Ta2W2GeSi7 in Cm was studied in DFT (PBE), where its mean density of states in a window of roughly ±0.4 eV centred on EF equals 0.234 states/eV per atom.
An arsenic-for-sulfur substitution (AsS) (next to 3 Zr) in ZrMoS4 in P-6m2 (25% As doping) was studied in RPBE, where its mean density of states in a window of roughly ±0.4 eV centred on EF equals 0.280 states/eV per atom.
Within RPBE, Heusler VMn2Al (remark: doubtful) is found to have a mean density of states in a window of roughly ±0.4 eV centred on EF of 0.620 states/eV per atom and a largest on-site spin moment of 1.590 μ_B. Experimentally, it has an ordered moment of 1.5 μB (for Mn, give or take 0.3, by neutron diffraction).
A neutral S vacancy (site 4 of 4) in NbWMo2S8 in Pmm2 (24-atom cell) was studied in GFN1-xTB (tight binding), where its mean density of states in a window of roughly ±0.4 eV centred on EF equals 0.198 states/eV per atom.
Within DFT (PBE), a neutral H interstitial in Hf2Si in I4/mcm (24-atom cell) is found to have a mean density of states in a window of roughly ±0.4 eV centred on EF of 0.391 states/eV per atom.
PdNiSi4 in R-3m was studied in WC, where its mean density of states in a window of roughly ±0.4 eV centred on EF equals 0.321 states/eV per atom.
Within GFN1-xTB (tight binding), H substituting for C in CSi7 in R3m (1 in 4) is found to have a mean density of states in a window of roughly ±0.4 eV centred on EF of 0.118 states/eV per atom.
Pb substituting for In in Sr2Pd2In in C2/c (25% Pb) was studied in r2SCAN meta-GGA, where its mean density of states in a window of roughly ±0.4 eV centred on EF equals 0.441 states/eV per atom.
Within r2SCAN meta-GGA, a nanosheet of Ge4TeS3Se4 is found to have a mean density of states in a window of roughly ±0.4 eV centred on EF of 0.223 states/eV per atom.
Within DFT-LDA, a lead-for-gallium substitution (PbGa) (3-fold site) in Ga2Al2N3As in Cm (25% Pb doping) is found to have a mean density of states in a window of roughly ±0.4 eV centred on EF of 0.151 states/eV per atom.
Ti2SiGe in P21/m was studied in DFT (PBE), where its mean density of states in a window of roughly ±0.4 eV centred on EF equals 0.450 states/eV per atom.
Within revTPSS, an oxygen-for-nitrogen substitution (ON) (next to 6 Ti) in Hf2Ti3N5 in I4/mmm (20% O doping) is found to have a mean density of states in a window of roughly ±0.4 eV centred on EF of 0.424 states/eV per atom.
A bismuth-for-tellurium substitution (BiTe) (site 3 of 8) in ZrMo3Te8 in Pm (substituted fraction x = 1/16) was studied in r2SCAN+rVV10, where its mean density of states in a window of roughly ±0.4 eV centred on EF equals 0.469 states/eV per atom.
Zn substituting for Al (site 2 of 2) in Cu15Al4 in P4/mmm (25% Zn) was studied in r2SCAN meta-GGA, where its mean density of states in a window of roughly ±0.4 eV centred on EF equals 0.287 states/eV per atom.
Within DFT (PBEsol), CsErSe3S in Aem2 (remark: not the ground state) is found to have a mean density of states in a window of roughly ±0.4 eV centred on EF of 0.892 states/eV per atom, a spin polarization ratio near the Fermi energy of -78.17 %, a largest on-site spin moment of 2.653 μ_B and an E_mix (ref. CsErSe4 and CsErS4, both P4/nbm) of 10.98 meV per atom.
Within r2SCAN+D4, a neutral missing oxygen atom (VO) in Ca3Cu2O4Cl2 in I4/mmm (44-atom host supercell) is found to have a mean density of states in a window of roughly ±0.4 eV centred on EF of 0.123 states/eV per atom.